Simulation summary

At the LDA level, the B_{Si} defect (site 4 of 6) in GeSi11 [P-4m2, No. 115] (B doping level: 4.55%) shows a calculated maximum bandgap in the neighbourhood of the Fermi energy of 0.314 eV and a calculated HOMO-LUMO gap of 0.000 eV.
At the PBE level, KRb3Ni2O4 [Amm2] shows a formation energy of -1.14 eV atom⁻¹.
At the PBE level, a (010)-oriented surface of platinum digermanide [Pnnm, No. 58] (15.7 Å slab) shows a DOS near EF (about ±0.2 eV) of 0.451 states/eV per atom.
According to PBEsol, a (010)-oriented surface of Li2PdO2 [Immm, No. 71] (5.7 Å slab) has an EA of 3.28 eV.
According to GFN1-xTB (tight binding), the H_{i}^{×} defect in β-tin silicon (32-atom simulation cell) (remark: doubtful: the k-mesh, or the interpolation on it, may be too coarse) has a DOS near EF (about ±0.4 eV) of 0.517 states/eV per atom.
According to PBE, the (11-20) surface of Ga2NAs [P3m1] (3.6 Å film) has an avg. NN distance rNN of 2.003 angstrom, a distance between the top and bottom atomic planes of the slab of 2.903 angstrom and a separation of the closest pair of atoms of 1.861 angstrom.
According to PBE, a (110)-oriented surface of Mg3ZnO4 [P4/mmm, No. 123] (4.2 Å slab) has an ionization energy of 4.71 eV.
At the r2SCAN level, the V_{O}^{×} defect (4-fold site) in M'-yttrium tantalate (24-atom simulation cell) shows a maximum host-atom displacement of 0.099 angstrom.
At the PBE+D3(BJ) level, a two-dimensional structure of arsenic triiodide [P-31m, No. 162] (3-layer slab) shows a calculated minimum direct band gap of 2.081 eV.
At the PET-OMat-S (machine-learned potential) level, a (100)-oriented surface of Co2NiSi6 [Immm, No. 71] (7.6 Å slab) shows a surface energy γ of 1.54 J m-2.
According to MACE-MPA-0 (machine-learned potential), the (001) surface of ZnSn2O5 [Cmcm] (10.4 Å film) has a surface energy γ of 1.42 J m-2.
In experiments on C (graphene monolayer, P63/mmc), the work function is 4.4 eV (monolayer, UPS). At the PW91 level, a two-dimensional structure of graphite (carbon) [P6_3/mmc, No. 194] (2-layer slab) (remark: doubtful) shows a work function of 4.32 eV.